Computed values

r2SCAN meta-GGA predicts that the Nd3AlTi3O12(001) surface in P1 has a surface energy γ of 1.17 J/m². r2SCAN meta-GGA predicts that the SrNi3CuZn(10-10) surface in P-6m2 has a r2SCAN activation energy for NH3 dissociation from the gas phase of 0.00 eV, an Ea(NH3* dissociation, r2SCAN) of 0.32 eV, a NH3 dissociation TS energy (r2SCAN) of -0.32 eV, an adsorption energy of the undissociated NH3 molecule with the r²SCAN meta-GGA of -0.64 eV and a final-state energy for NH3 dissociation onto adjacent sites (r2SCAN) of -1.80 eV. r2SCAN+rVV10 predicts that the half-Heusler ThPtSn(100) surface (different surface termination) (remark: may be polar) has a surface energy γ of 1.58 J/m². GGA-PBE predicts that BaMgSi in P4/nmm has a V/N of 28.4 Å^3/atom. In experiments on BaMgSi (P4/nmm), the volume is 27.88 Å³/atom (diffraction). r2SCAN meta-GGA predicts that tetragonal CaWO4 has a formation energy of -2.88 eV atom⁻¹. When it is measured, the formation enthalpy is -1684 kJ/mol (scheelite, 298 K). r2SCAN+rVV10 gives CuZrTe2 in P-3m1 a formation energy of -0.60 eV atom⁻¹. r2SCAN+rVV10 gives the (0001) surface of CsLuO2 in P63/mmc an electron affinity Eea calculated with a semilocal XC functional of -1.30 eV and an ionization potential (semilocal DFT) of 1.64 eV. r2SCAN+rVV10 predicts that Sn2GeN4 in Fd-3m has a ρ of 7.27 g/cm^3, a formation energy ΔEcp relative to the most competing phases of 106 meV/atom and a cohesive energy per atom of 4.30 eV atom⁻¹. the learned potential PET-MAD (on structures that it relaxed and DFT didn't) gives NaAlF4 in Cmcm (ion: Na, by: vacancy) a sodium vacancy migration energy Em (machine-learning interatomic potential) of 0.60 eV. r2SCAN meta-GGA gives CaSc2Se4 in Fd-3m a V/N of 27.4 Å^3/atom. r2SCAN meta-GGA gives LiCaPtBi in F-43m a V/N of 20.4 Å^3/atom. r2SCAN meta-GGA gives ordered RhGe0.5Si0.5 in P2_1/m a ρ of 8.86 g/cm^3, a formation energy ΔEcp relative to the most competing phases of 6 meV/atom, a cohesive energy per atom of 5.56 eV atom⁻¹ and an electronic DOS g(EF) of 0.41 per eV per atom.